Computed values

Q: What does a learned potential, on a structure that the potential relaxed and DFT didn't give for MnSb2S4 (C2/m)?
A: The mean atomic volume of the structure optimised with a machine-learned potential and not with DFT is 23.96 Å³ per atom, the E_f (MLIP energy and geometry, not DFT-relaxed) is -0.469 eV/atom and the energy relative to competing phases from a machine-learning potential, on a geometry optimized with the potential but not with DFT is 83 meV atom⁻¹.
When MnSb2S4 (Pnma) is measured, the volume is 22.45 Å³/atom (diffraction).

Task: estimate the r2SCAN result for NaSmO2 (I4_1/amd).
Answer: mass per unit volume 5.81 g/cc and formation energy ΔEcp relative to the most competing phases -108 meV atom⁻¹

Q: What does HSE06 give for BaCd2P2 (I4/mmm)?
A: The calculated lowest direct bandgap is 0.95 eV.
Measurements on BaCd2P2 (P-3m1) find a band gap of 1.46 eV (powder, photoluminescence).

Q: What does r2SCAN+U+V (U and V by linear response) give for CsFe2OCl5 (P4/mmm) (element: Fe)?
A: The largest atomic magnetic moment from r²SCAN+U+V is 3.62 μB.